Simulation summary

According to rev-vdW-DF2, trigonal Se has a structural energy difference relative to the C2/m form of -126.3 meV atom⁻¹.

According to CHGNet 0.3.0 (machine-learned potential), Sr2FeCuO6 (Fm-3m) (-1.2% uniaxial deformation along [111]) has an average volume per atom of 11.7 A^3/atom.

According to RPBE, 1T-HfSe2 (P-3m1) has a computed minimum direct band gap of 1.384 eV. When it is measured, the smallest direct gap is 2.02 eV (1T, reflectivity).

At the MACE-MPA-0 (machine-learned potential) level, C40 VSi2 shows a Debye temperature derived from elastic moduli of 797.1 K. As measured, it has a Debye temperature of 665 K (calorimetric, low-temperature specific heat).

At the vdW-DF-C09 level, ordered Cd0.5Zn0.5S (P3m1) (biaxially strained by +3% in the (10-10) plane) shows a hole eff. mass (directional harmonic avg.) of 0.443 m0, a strain energy Es of 11.96 meV atom⁻¹ and a mean in-plane stress (negative in compression) of 2.864 GPa.

At the r2SCAN meta-GGA level, KScSn2O6 (Amm2) shows a density of 5.219 g cm⁻³, an average nearest-neighbor distance of 2.094 Å, a cell length a of 8.048 Å, a length of lattice vector b of 5.641 Å, a lattice constant c of 5.852 Å and an average of the 6 shortest interatomic distances from the Sn site of 2.049 Å.

At the MACE-MPA-0 (machine-learned potential) level, GePb3C3Sn (Pmm2) (-0.75% uniaxial deformation along [100]) shows a strain energy Es of 0.318 meV atom⁻¹ and a σ_uniaxial (tensile > 0) of -0.656 GPa.

At the MACE-MPA-0 (machine-learned potential) level, cubic Laves phase ThIr2 shows a vL (polycrystal) of 3.905 km/s, a polycrystalline shear wave velocity of 1.607 km/s and a Debye temperature derived from elastic moduli of 202.7 K. In experiments on ThIr2 (Fd-3m), the Debye temperature is 230 K (calorimetric, T³ term of the low-temperature heat capacity).